{"compound": "Ac2O2Te", "space_group": "P-3m1", "method": "r2SCAN+rVV10", "electron DOS mass [m_0]": 0.41, "electron effective mass in the lightest direction [m_0]": 0.38, "maximum directional electron effective mass [m_0]": 0.45, "vertical energy gap from the conduction band edge to the next band up [eV]": 2.75, "hole density-of-states effective mass [m_0]": 1.88, "smallest principal effective mass of holes [m_0]": 0.62}
{"compound": "Li3AlF6", "space_group": "C2/m", "experiment": "Li3AlF6 (C2/c): formation enthalpy -3384 kJ/mol, or -3.507 eV/atom (298 K, NIST-JANAF thermochemical tables)", "method": "r²SCAN", "formation enthalpy [eV atom⁻¹]": -3.44}